We ran r2SCAN+rVV10 on an ultrathin sheet of 2H-stannic sulfide (space group P-3m1) (1 layer thick) and found that its harmonic average of the effective mass of holes over crystal directions is 0.462 m_0.
When Al substituting for Ge in GeSb4S7 (space group P-3m1) (1 in 4) is calculated with DFT-LDA, the computed largest E$_{g}$ near the Fermi energy is 0.356 eV and the computed highest occupied to lowest unoccupied eigenvalue gap is 0.000 eV.
When Rb3KC4O4 (space group Amm2) is calculated with SevenNet-0 (machine-learned potential), the Debye characteristic temperature from elastic data is 250.8 K.
When Sb substituting for Se (site 2 of 3) in a sheet of PtSSe (1 in 9) is calculated with r2SCAN meta-GGA, the a-axis lattice constant is 3.582 Å, the unit-cell edge length b is 18.94 Å, the out-of-plane distance between the outermost atoms is 3.158 Å, the average distance from the dopant site to its 3 nearest neighbors is 2.648 Å and the relative change in area per atom is -0.090 %.
When TaPd$_{14}$Cu (space group P4/mmm) is calculated with r2SCAN meta-GGA, the DOS within ~0.4 eV of E$_{F}$ is 0.949 states/eV per atom.
We ran DFT (PBEsol) on a neutral vanadium vacancy defect (6-fold site) in V$_{3}$GaC$_{2}$ (space group P6$_{3}$/mmc) (48-atom host supercell) and found that its DOS within ~0.4 eV of E$_{F}$ is 0.519 states/eV per atom.
When a (101)-oriented TiNb$_{2}$Ga$_{4}$ surface (space group I4/mmm) (12.6 Å slab) is calculated with mBEEF, the work function φ is 4.59 eV.
When a (10-10) slab of Hf$_{6}$Sb$_{2}$As (film thickness ~13 Å, plane indexed on the ordered lattice, Ti replacing the outermost Hf atoms) is calculated with DFT (PBEsol), the work function φ is 4.03 eV.
We ran r2SCAN meta-GGA on Mn incorporated on the Fe sublattice in RbFeS$_{2}$ (space group Immm) (1 of 8 replaced) and found that its a-axis lattice constant is 5.434 Å, its unit-cell edge length b is 6.945 Å, its length of lattice vector c is 11.51 Å, its average distance from the dopant site to its 4 nearest neighbors is 2.222 Å and its relative change in volume per atom is 0.249 %.
When a (11-20)-oriented magnesium hexafluorostannate surface (space group R-3) (13.3 Å slab) is calculated with OFR2 (remark: doubtful: it includes the strain energy of another functional's geometry), the specific surface energy is 0.72 J/m^2.
When Ga incorporated on the Pb sublattice (next to 4 Se and 2 Te) in Pb$_{3}$SnSe$_{3}$Te (space group Amm2) (1 of 12 replaced) is calculated with r2SCAN meta-GGA, the a-axis lattice constant is 4.390 Å, the unit-cell edge length b is 12.44 Å, the length of lattice vector c is 8.708 Å, the average distance from the dopant site to its 6 nearest neighbors is 3.058 Å and the relative change in volume per atom is -1.695 %.
We ran r2SCAN meta-GGA on Sn incorporated on the Sb sublattice (site 1 of 3) in In$_{5}$GaP$_{3}$Sb$_{3}$ (space group P3m1) (1 of 9 replaced) (remark: doubtful: the moment doesn't fit the electron count, so bands are partly filled on this k-mesh) and found that its computed highest occupied to lowest unoccupied eigenvalue gap is 0.000 eV.
When a (100)-oriented SrInN surface (space group P4/nmm) (7.7 Å slab) is calculated with vdW-DF2 (remark: doubtful: it includes the strain energy of another functional's geometry), the specific surface energy is 0.69 J/m^2.
We ran DFT (PBEsol) on the (100) surface of LaMnRuP2 (space group I-4m2) (6.0 Å film) (remark: doubtful) and found that its specific surface energy is 1.90 J/m^2.
We ran DFT (PBEsol) on a (100)-oriented WRhNi$_{6}$ surface (space group I4/mmm) (3.6 Å slab) and found that its magnetic moment per atom is 0.14 μ_B/atom.
We ran PBEsol+D3(BJ) on CaMg$_{5}$As$_{4}$ (space group P-3m1) and found that its harmonic average of the effective mass of holes over crystal directions is 0.193 m_0.
When the (100) surface of CaPd2InGa (space group P4/nmm) (4.3 Å film) is calculated with r2SCAN meta-GGA, the computed E$_{g}$ is 0.00 eV.
We ran DD-RSH-CAM on delafossite ScCuO2 (space group R-3m) and found that its computed largest E$_{g}$ near the Fermi energy is 4.642 eV and its computed highest occupied to lowest unoccupied eigenvalue gap is 4.642 eV. Experimentally, ScCuO2 (R-3m) has an optical gap of 3.88 eV (3-layer polytype, powder, UV-vis absorption spectra).
When neutral N at an interstitial site in FePd$_{7}$ (space group Fm-3m) (supercell size: 32 atoms, chemical potential limit: Fe-rich) is calculated with r2SCAN meta-GGA, the formation energy E$_{f}$ is 1.66 eV.
When a (110)-oriented lanthanum monoantimonide surface (space group P4/mmm) (8.8 Å slab) is calculated with r2SCAN meta-GGA, the work function φ is 3.41 eV.
We ran DFT (PBEsol) on a neutral Zn vacancy (14-fold site) in Ru4Zn2SnGe (space group P4/mmm) (32-atom cell, from the pure elements) and found that its formation energy E$_{f}$ is 2.02 eV.
When Ba incorporated on the Fr sublattice in FrK$_{2}$F$_{3}$ (space group P-3m1) (1 of 9 replaced) is calculated with PBEsol0, the largest local spin magnetic moment μ$_{spin}$ is 0.015 μ_B.
When LiNbO3-type ZnPbO$_{3}$ is calculated with HSE06 hybrid DFT, the computed largest E$_{g}$ near the Fermi energy is 1.118 eV and the computed highest occupied to lowest unoccupied eigenvalue gap is 1.118 eV.
We ran optPBE-vdW on NaLuPo$_{2}$ (space group R-3m) and found that its harmonic average of the effective mass of holes over crystal directions is 0.198 m_0.